{"compound": "AuCu2GaS4", "space_group": "I-42m, #121", "method": "MS2", "calculated band gap [eV]": 0.00}
{"compound": "Sr5Pd", "space_group": "P4/mmm, #123", "method": "SevenNet-0 (machine-learned potential)", "remark": "without LO-TO splitting", "highest zone-center phonon [cm⁻¹]": 110}
{"compound": "UReB3", "space_group": "P6_3/mmc, #194", "system": "+3.6% biaxial strain parallel to (0001)", "method": "PBEsol", "density of states within about 0.2 eV of the Fermi level [states/eV per atom]": 0.823, "energy relative to the unstrained cell [meV/atom]": 55.88, "mean in-plane stress, positive in tension [GPa]": 20.89}
{"compound": "C6H8O4", "space_group": "P1, #1", "system": "at p = 3 GPa", "method": "r²SCAN", "remark": "doubtful: the cell's symmetry or starting geometry may have kept it from a lower structure", "calculated band gap [eV]": 3.38}
{"compound": "GaAl4As2Sb3", "space_group": "I-4m2", "method": "PBEsol+D3(BJ)", "hole mass (harmonic mean over directions) [m_e]": 0.169}
{"compound": "Fe2Co5Ni5", "space_group": "C2/m, #12", "method": "PET-OMat-S (machine-learned potential)", "remark": "without LO-TO splitting", "highest zone-center phonon [cm⁻¹]": 266}
{"compound": "Ca3GeO", "space_group": "Imma, #74", "system": "+1% [100] uniaxial strain", "method": "HSE03", "calculated band gap [eV]": 0.45, "observed": "Ca3GeO (Imma): optical gap = 0.8 eV (from a Tauc plot for a direct gap, at room temperature, by diffuse reflectance, on a pressed powder)"}
{"compound": "Sc2RuAu", "space_group": "Pm-3m, #221", "method": "PBEsol", "formation energy [eV per atom]": -0.73}
{"compound": "SnV2Te4", "space_group": "C2/m", "method": "PBEsol", "density [g/cm³]": 7.090, "mean distance to the nearest neighbour [Å]": 2.741, "lattice constant a [Å]": 15.88, "lattice constant b [Å]": 3.574, "lattice constant c [Å]": 6.285, "β of the conventional cell [°]": 106.3}
{"compound": "NaCuHgSiS4", "space_group": "I-4, #82", "method": "r²SCAN", "hole mass (harmonic mean over directions) [m_e]": 1.757}
{"compound": "CoNi2Pd", "space_group": "P4/mmm, #123", "system": "(001) plane strained biaxially by +2%, remaining dimensions unchanged", "method": "PBEsol", "orbital moment of the most magnetic element [μB]": 0.084, "energy relative to the unstrained cell [meV/atom]": 12.77, "mean in-plane stress, positive in tension [GPa]": 8.555}
{"compound": "Au2GaAsSe4", "space_group": "I-4, #82", "system": "in the Ag2GaAsSe4 lattice", "method": "PBEsol", "median energy of the optical transitions [eV]": 1.854}
{"compound": "Rb2SnPbAsBi", "space_group": "Pm, #6", "method": "Hartree-Fock", "remark": "doubtful: it includes the strain energy of another functional's geometry", "energy relative to the P3m1 order with 0% unlike pairs [meV/atom]": -1.358}
{"compound": "Pb4Cd2O4BrCl3", "space_group": "P1", "system": "+1.5% biaxial strain in the (010) plane", "method": "rVV10", "electron effective mass [electron masses]": 0.50}
{"compound": "NiPd4Se", "space_group": "C2/m", "method": "HSE06", "density of states within about 0.2 eV of the Fermi level [states/eV per atom]": 0.634}
{"compound": "FePt4PdAs", "space_group": "P4/mmm, #123", "method": "r²SCAN", "formation energy [eV per atom]": -0.30}
{"compound": "Y2Se3", "space_group": "Ia-3", "method": "PBEsol", "electron effective mass [electron masses]": 0.53}
{"compound": "AuAg4CuSn4", "space_group": "Pm, #6", "system": "at p = 4 GPa", "method": "LDA", "density of states within about 0.2 eV of the Fermi level [states/eV per atom]": 0.314}
{"compound": "FeAl", "space_group": "Pm-3m", "system": "+1.5% shear strain between [001] and [110]", "method": "r²SCAN", "density of states within about 0.2 eV of the Fermi level [states/eV per atom]": 1.035, "mean Fermi velocity [10⁵ m/s]": 3.055, "spin polarisation near the Fermi level [%]": -82.46, "largest spin moment on one atom [μB]": 0.894, "energy relative to the unstrained cell [meV/atom]": 0.939, "shear stress [GPa]": 1.421, "observed": "unstrained FeAl (Pm-3m): ordered moment = 0 μB (for Fe)"}
{"compound": "Rb2NaP", "space_group": "P6_3/mmc, #194", "method": "BLYP+D3(BJ)", "bulk modulus [GPa]": 18}
{"compound": "Nb4Mo2Co7", "space_group": "R3m, #160", "method": "r²SCAN", "magnetic moment [μB per atom]": 0.66}
{"compound": "YSc2GaN4", "space_group": "P1", "system": "P1 order with 54% unlike pairs", "method": "HSE06", "volume [Å³ per atom]": 11.7}
{"compound": "HfVS3Te", "space_group": "P3m1, #156", "method": "rev-vdW-DF2", "magnetic moment [μB per atom]": 0.18}
{"compound": "CuGeF6", "space_group": "P3, #143", "method": "r²SCAN", "magnetic moment [μB per atom]": 0.12}
{"compound": "Cs3FeSe4", "space_group": "I4/mmm, #139", "method": "HSE06", "remark": "not the ground state; doubtful: two programs disagree under PBEsol", "largest spin moment on one atom [μB]": 3.415}
{"compound": "Mg3Y2CuAu", "space_group": "C2", "system": "C2 order", "method": "PBEsol", "volume [Å³ per atom]": 22.6}
{"compound": "hcp Ar", "space_group": "P63/mmc", "method": "HSE06+BSE", "binding energy of the lowest direct exciton [eV]": 2.437, "energy of the lowest bright exciton [eV]": 7.762, "refractive index at 589 nm with excitons": 1.384, "observed": "Ar (solid, Fm-3m): exciton binding energy = 2.1 eV (single crystal, n=1 Frenkel exciton), refractive index = 1.291 (at 589 nm, 20 K)"}
{"compound": "HfSTe", "space_group": "P3m1, #156", "method": "rev-vdW-DF2", "volume [Å³ per atom]": 26.0}
{"compound": "SrHg2Ga2", "space_group": "P4/nmm, #129", "system": "in the SrAu2Ga2 lattice", "method": "r²SCAN", "density of states within about 0.2 eV of the Fermi level [states/eV per atom]": 0.336}
{"compound": "ordered Sn0.5Ge2.5C", "space_group": "Pmm2, #25", "method": "PET-OMat-S (machine-learned potential)", "shear modulus (Hill average) [GPa]": 56.02, "Young's modulus (Hill average) [GPa]": 137.3, "Poisson's ratio (Hill average)": 0.225, "Vickers hardness (empirical estimate) [GPa]": 8.459, "longitudinal speed of sound in a polycrystal [km/s]": 5.296, "transverse speed of sound in a polycrystal [km/s]": 3.153}
{"compound": "Zr2PbC MAX phase", "method": "PET-OMat-S (machine-learned potential)", "volume [Å³ per atom]": 18.8}
{"compound": "Co3Sn4", "space_group": "R-3m", "method": "PBEsol", "lowest optical phonon at the zone centre (negative if imaginary) [cm⁻¹]": 79.45}